Calculated properties

GGA-PBE gives the point defect Co(Pt) in Pt (Fm-3m, #225) (on 1 of 27 sublattice sites) an average DOS within approximately ±0.4 eV of the Fermi level of 1.434 states/eV per atom, a spin polarisation of the electronic states near the Fermi level of -8.23 %, a net magnetic moment of the simulation cell (spin only) of 3.808 μ_B and a maximum local spin moment of 2.156 μ_B.
LDA gives CuAl5 (001) (P2/m, #10) (6.7-Å-thick slab) a surface formation energy of 0.94 J/m².
LDA gives Ta2Nb4C3 (110) (C2/m, #12) (11.9-Å-thick slab) a surface formation energy of 3.40 J/m².
GGA-PBEsol gives Cd substituting for Na in NaSi2N3 (Cmc21) (25% Cd) (remark: doubtful) a net magnetic moment of the simulation cell (spin only) of 0.250 μ_B and a maximum local spin moment of 0.075 μ_B.
GLLB-SC gives orthorhombic tridymite (SiO2) (C2221, #20) a calculated smallest direct gap of 9.702 eV. When SiO2 (P42/mnm) is measured, the optical gap is 8.75 eV (single crystal, 290 K, optical absorption threshold).
HSE06@PBE gives a freestanding sheet of Ga4Te2SeS (Pm, #6) (layer count 2) (remark: doubtful) an electron affinity (EA) of 4.01 eV.
PBE+D3(BJ) predicts that CdSbSe3 (C2/m, #12) has a volume per atom of 27.2 Å3/atom.
r²SCAN gives Ti3Ta3Ru4Cu2 (10-10) (P-3m1, #164) (11.4-Å-thick slab) a WF of 3.93 eV.